First-principles data

We ran r²SCAN on a thin (110)-oriented layer of HfZr2Ag (about 9 Å thick, with Sc for the outermost Zr) and found that its work function is 3.3 eV.
We ran HSE03 on the (100) surface of BaMnN3 [Cmcm] (8.3 Å film) (remark: doubtful: this k-mesh is coarse for a metal) and found that its work function is 3.6 eV.
We ran HSE06 on Zr2BN(100) surface [Cmcm, orthorhombic] (8.3 Å film) and found that its work function is 3.5 eV.
We ran HSE06 on Zr2S3(010) surface [C2/m, monoclinic] (21.4 Å film) and found that its work function is 4.1 eV.
We ran r²SCAN on EuCdSn(10-10) surface [P6_3mc, hexagonal] (4.2 Å film) and found that its work function is 3.8 eV.
When Mg3TiNi4(110) surface [P4/mmm, tetragonal] (6.3 Å film) is calculated with HISS, the work function is 4.1 eV.
We ran GGA-PBEsol on CoAl5(10-10) surface [P-3m1, trigonal] (12.1 Å film) and found that its work function is 4.1 eV.
When Nb3W2Mo4(10-10) surface [P-3m1, trigonal] (11.7 Å film) is calculated with r²SCAN, the work function is 3.9 eV.
When a thin (0001)-oriented layer of RhPd (about 9 Å thick ({0001} on the underlying hexagonal axes), with Au for the outermost Pd) is calculated with rVV10, the work function is 5.4 eV.
When ScPd6Ga2(110) surface [C2/m, monoclinic] (7.7 Å film) is calculated with vdW-DF-cx, the work function is 4.5 eV.
When UReB4(010) surface [Cmmm, orthorhombic] (4.6 Å film) is calculated with LDA+SOC, the work function is 3.6 eV.
We ran r²SCAN on Ti5VRh6(001) surface [Immm, orthorhombic] (6.0 Å film) and found that its work function is 4.4 eV.
We ran HSEsol on a thin (10-10)-oriented layer of Ca2Ag (about 7 Å thick, with Mg for the outermost Ca) and found that its work function is 3.2 eV.
When the (110) surface of Ca2LaY [P4mm] (7.9 Å film) is calculated with HSE12s+SOC, the work function is 2.8 eV.
Measurements on FeSi2 (Cmce) find a work function of 4.7 eV (film, ultraviolet photoelectron spectroscopy). When the (101) facet of linzhiite (FeSi2) (7.1 Å film) is calculated with HSE06, the work function is 4.7 eV.
When the (100) surface of Pd2Au3Sn2 [C2/m] (4.6 Å film) is calculated with HSE06, the work function is 4.3 eV.